Simulation summary

According to GGA-PBEsol, CoAl$_3$ (space group P4/mmm, tetragonal) has a C$_{13}$ of 68.76 GPa, a C$_{33}$ of 156.9 GPa, a C$_{44}$ of 11.10 GPa and a Poisson's ratio (Hill) of 0.364.

According to GGA-PBE, Al$_3$P$_2$N (space group Cmc2$_1$, orthorhombic) has a mean atomic volume of 16.7 Å³ per atom.

According to PET-OMat-S (machine-learned potential), cubic magnesium silicide (-1.2% axial strain in the [111] direction) has an E$_{strained}$ − E$_{unstrained}$ of 1.005 meV atom⁻¹ and an axial stress under uniaxial loading (tensile positive) of -1.234 GPa.

At the HSE03 level, gold monoiodide (space group F-43m, cubic) shows a calculated direct gap E$_g$,dir of 0.477 eV.

At the GGA-PBEsol level, rock-salt MgSe (space group Fm-3m) shows an average electron effective mass of 0.28 mₑ.

At the GGA-PBE level, LaPd$_2$ (space group P6/mmm, hexagonal) (constrained to the LaCu$_2$ lattice) shows a near-Fermi-level density of states (DOS, window half-width ≈ 0.2 eV) of 0.690 states/eV per atom and an average Fermi velocity of 3.888 10⁵ m/s.

At the Stillinger-Weber (force field) level, zinc-blende CdS (space group F-43m) (at 6 GPa) shows a mean atomic volume of 22.8 Å³ per atom. Experiment gives CdS (F-43m) at ambient pressure a volume of 24.81 Å³/atom (diffraction).

According to GGA-PBEsol, ScGaN$_2$ (space group R-3m, rhombohedral) has an average electron effective mass of 0.49 mₑ.